{"compound": "KYS2", "space_group": "R-3m", "method": "PBEsol", "enthalpy of formation [eV per atom]": -1.95}
{"compound": "Zr2AlN MAX phase", "method": "r2SCAN", "enthalpy of formation [eV per atom]": -1.21}
{"compound": "D019 ZrNi3", "space_group": "P63/mmc", "method": "PW91", "enthalpy of formation [eV per atom]": -0.49}
{"compound": "hexagonal IrAl3", "space_group": "P6_3/mmc", "method": "PET-OMat-S (machine-learned potential)", "enthalpy of formation [eV per atom]": -0.68}
{"compound": "C49 TiSi2", "space_group": "Cmcm", "method": "PBEsol", "enthalpy of formation [eV per atom]": -0.67, "experiment": "TiSi2 (Fddd): formation enthalpy -170.9 kJ/mol, or -0.5904 eV/atom (powder, high-temperature calorimetry)"}
{"compound": "tetragonal YGaN2", "space_group": "P-4m2", "method": "WC", "remark": "doubtful: it includes the strain energy of another functional's geometry", "enthalpy of formation [eV per atom]": -0.85}
{"compound": "trigonal NiCuSn2", "space_group": "P-3m1", "method": "PBEsol", "enthalpy of formation [eV per atom]": -0.19}
{"compound": "tetragonal In2AlPAs2", "space_group": "I-4m2", "method": "SevenNet-0 (machine-learned potential)", "enthalpy of formation [eV per atom]": -0.32}
{"compound": "Nowotny–Juza lithium zinc arsenide", "method": "PET-MAD-S 1.6+D3(BJ) (machine-learned potential)", "enthalpy of formation [eV per atom]": -0.65}
{"compound": "rhombohedral Sc2BAlN4", "space_group": "R3m", "method": "PBEsol", "enthalpy of formation [eV per atom]": -1.02}
{"compound": "BAl2As2Sb", "space_group": "I-4m2", "method": "PET-OMAD-S+D3(BJ) (machine-learned potential)", "enthalpy of formation [eV per atom]": 0.10}
{"compound": "PdAuSiSb", "space_group": "P3m1", "method": "r2SCAN", "enthalpy of formation [eV per atom]": -0.09}
{"compound": "trigonal ZrWSi", "space_group": "P3m1", "method": "r2SCAN", "enthalpy of formation [eV per atom]": 0.06}
{"compound": "ZrTe", "space_group": "P-6m2", "method": "PBEsol", "enthalpy of formation [eV per atom]": -0.99}
{"compound": "trigonal TaRuCN", "space_group": "P3m1", "method": "WC", "enthalpy of formation [eV per atom]": 0.06}
{"compound": "hexagonal Sn2CuIn", "space_group": "P-6m2", "method": "r2SCAN", "enthalpy of formation [eV per atom]": 0.20}
{"compound": "trigonal TiNb2", "space_group": "P-3m1", "method": "MACE-MPA-0 (machine-learned potential)", "enthalpy of formation [eV per atom]": 0.00}
{"compound": "tetragonal InAl2P2As", "space_group": "I-4m2", "method": "PET-OMat-S (machine-learned potential)", "enthalpy of formation [eV per atom]": -0.44}
{"compound": "macedonite (lead titanate)", "method": "LAK", "enthalpy of formation [eV per atom]": -2.69, "experiment": "formation enthalpy -1195 kJ/mol (298 K)"}
{"compound": "trigonal InGaN2", "space_group": "P3m1", "method": "PET-OMat-S (machine-learned potential)", "enthalpy of formation [eV per atom]": -0.17}
{"compound": "cubic CdIn2", "space_group": "Fm-3m", "method": "PBEsol", "enthalpy of formation [eV per atom]": 0.06}
{"compound": "trigonal MgZnSe2", "space_group": "P3m1", "method": "PBEsol", "enthalpy of formation [eV per atom]": -0.92}
{"compound": "cubic K2MgZnF6", "space_group": "Fm-3m", "method": "PBEsol", "enthalpy of formation [eV per atom]": -2.94}
{"compound": "tetragonal Ti2CuGa", "space_group": "I4/mmm", "method": "MACE-MPA-0 (machine-learned potential)", "enthalpy of formation [eV per atom]": -0.30}
{"compound": "tetragonal TiSiSe", "space_group": "P4/nmm", "method": "LDA", "enthalpy of formation [eV per atom]": -0.98}
{"compound": "CdIn", "space_group": "Fd-3m", "method": "PET-OMat-S (machine-learned potential)", "enthalpy of formation [eV per atom]": 0.03}
{"compound": "cubic Laves phase CaPt2", "method": "r2SCAN", "enthalpy of formation [eV per atom]": -1.02}
{"compound": "rhombohedral Al3S2", "space_group": "R32", "method": "SevenNet-l3i5 (machine-learned potential)", "enthalpy of formation [eV per atom]": -0.08}
{"compound": "cubic MoRu2Al", "space_group": "Fm-3m", "method": "LDA", "enthalpy of formation [eV per atom]": -0.29}
{"compound": "Hg4Te3S", "space_group": "P-43m", "method": "PBEsol", "enthalpy of formation [eV per atom]": -0.13}
{"compound": "cubic Cs3KH4", "space_group": "Pm-3m", "method": "PBEsol", "enthalpy of formation [eV per atom]": -0.18}
{"compound": "Ga2AlNP2", "space_group": "Imm2", "method": "PBEsol", "enthalpy of formation [eV per atom]": -0.45}